First-principles data

| Compound | Space group | Case | observed | Functional | Remark | Result |
|---|---|---|---|---|---|---|
| ordered Si0.5Ge0.25Sn0.25 | P3m1 | - | - | DFT-LDA | doubtful: it includes the strain energy of another functional's geometry | heat of formation 0.13 eV per atom |
| CoWP | Pnma | (001) surface, 6.7 Å film | - | DFT (PBEsol) | doubtful: the average over energy may be far from the value at the Fermi level itself, and can even change the other way | DOS near E_F (about ±0.2 eV) 0.691 states/eV per atom |
| CdPbS3Sn | Pm | - | - | r2SCAN0 | doubtful: it includes the strain energy of another functional's geometry | formation energy referenced to the P21/m phases of Pb2SnS3 and Cd2SnS3 26.84 meV/atom |
| ordered HgSe0.5Te0.5 | P3m1 | (11-20)-oriented surface, 6.7 Å film | - | DFT (PBEsol) | - | surface energy 0.14 J/m2 |
| Ge3Si5 | Amm2 | - | - | PET-MAD-S 1.6 (machine-learned potential) | - | volume 21.1 Å³/atom |
| FeNiPt | P3m1 | point defect Ga_Pt, 25% Ga | - | DFT (PBEsol) | - | lattice parameter a 2.621 angstrom; c lattice constant 6.257 angstrom; average distance from the dopant site to its 12 nearest neighbors 2.635 angstrom; volume change per atom -1.399 % |
| rhombohedral BiAlO3 | R3c | (11-20) surface, 5.4 Å film | - | DFT (PBE) | - | ionisation energy 5.09 eV |
| MoP | P-6m2 | (11-20) surface, 4.9 Å film | - | DFT (PBEsol) | doubtful: it includes the strain energy of another functional's geometry | surface energy 2.48 J/m2 |
| wurtzite AlP | - | (11-20)-oriented surface, 9.6 Å film | - | DFT (PBEsol) | - | electron affinity (EA) 4.01 eV |
| AlGa6In4N12Sc | Cm | - | - | GFN1-xTB (tight binding) | - | shear sound speed (polycrystalline) 2.604 km s⁻¹; elastic-constant Debye temperature T_D 361.8 K |
| CGe2Si3 | P3m1 | point defect P_Ge (site 2 of 2), 12.5% P | - | DFT (PBE) | - | DOS near E_F (about ±0.4 eV) 0.182 states/eV per atom |
| gamma-CuI | F-43m | (110)-oriented surface, 19.0 Å film | CuI (F-43m): ionisation energy = 6 eV (photoemission threshold) | DFT (PBEsol) | - | ionisation energy 4.61 eV |
| hcp Pt | P63/mmc | point defect Pd_Pt, 1 in 36 | - | r2SCAN meta-GGA | doubtful | DOS near E_F (about ±0.4 eV) 1.496 states/eV per atom |
| F2LaN2V | Imma | - | - | DFT (PBE) | doubtful | hole conductivity effective mass (directional harmonic mean) 1.353 m_e |
| NiSi2Ti | P4/mmm | - | - | DFT (PBEsol) | - | DOS near E_F (about ±0.4 eV) 0.506 states/eV per atom |
| C54 Ge2Ti | - | (100)-oriented surface, 6.2 Å film | - | DFT (PBEsol) | - | vacuum work function 4.08 eV |
| HfNbCrN3 | P3m1 | (11-20) surface, 4.8 Å film | - | DFT (PBE) | doubtful | surface energy 2.24 J/m2 |
| In3La | Pm-3m | - | formation enthalpy = -49.94 kcal/mol (AuCu3 type, 298 K, DTA) | PBE+D3(BJ) | doubtful: it includes the strain energy of another functional's geometry | heat of formation -0.51 eV per atom |
| ScNi2Si2 | I4/mmm | - | - | DFT (PBE) | - | volume 14.0 Å³/atom |
| PbBi2Te4 | - | sheet | - | DFT (PBE) | - | calculated electronic band gap 0.97 eV |
| NaNbSe2 | P63/mmc | under +1.2% of biaxial strain in the (0001) plane | - | HSE06 hybrid DFT | doubtful | calculated max. energy gap near E_F 0.962 eV |
| ordered Sn0.375Si0.625 | P1 | point defect Sb_Si (site 4 of 5), 1 in 20 | - | r2SCAN meta-GGA | - | DOS near E_F (about ±0.4 eV) 0.169 states/eV per atom |
| ordered In0.4Al0.6As | Imm2 | - | - | DFT (PBEsol) | - | calculated density 4.587 g/cm3; mean nearest-neighbour (NN) spacing 2.485 angstrom; lattice parameter a 4.123 angstrom; b lattice parameter 20.65 angstrom; c lattice constant 5.827 angstrom; average nearest-neighbor distance around As (CN = 4) 2.528 angstrom |
| As2Fe2Sr | I4/mmm | (101)-oriented surface, 11.1 Å film | - | DFT (PBE) | doubtful | vacuum work function 4.32 eV |
| ordered GaSe0.75S0.25 | P3m1 | point defect Si_Ga (site 1 of 4), 1 in 16 | - | DFT-LDA | doubtful: it includes the strain energy of another functional's geometry | ΔE_sub 1.55 eV |
| Al2GeSiO7 | Cm | - | - | HSE06@PBE | - | calculated electronic band gap 5.59 eV |
| Ag3Zn | P63/mmc | (0001)-oriented surface, 6.9 Å film | - | DFT-LDA | doubtful | DOS near E_F (about ±0.2 eV) 0.292 states/eV per atom |
| Ti3Rh5 | Pbam | Pd substituting for Rh (next to 6 Rh and 6 Ti), 5% Pd | - | DFT (PBE) | doubtful: the average over energy may be far from the value at the Fermi level itself, and can even change the other way | DOS near E_F (about ±0.4 eV) 0.532 states/eV per atom |
| fluorite-type CoSi2 | Fm-3m | neutral Co interstitial, 24-atom cell, Si-rich | - | BLYP | doubtful: it includes the strain energy of another functional's geometry | defect formation energy 1.28 eV |
| ordered Ta0.5Nb0.5N | Imm2 | - | - | DFT (PBEsol) | - | volume 10.6 Å³/atom |
| AlAs5Ga2In2 | Cm | point defect Cd_In (site 1 of 2), 1 in 6 | - | DFT-LDA | doubtful: it includes the strain energy of another functional's geometry | ΔE_sub 0.68 eV |
| FeCoNi | I4mm | - | Fe0.333Co0.333Ni0.333 (alloy, Fm-3m): saturation moment per atom = 1.702 μB (5 K, SQUID magnetometry) | revPBE | - | magnetic moment per atom 1.63 μB/atom |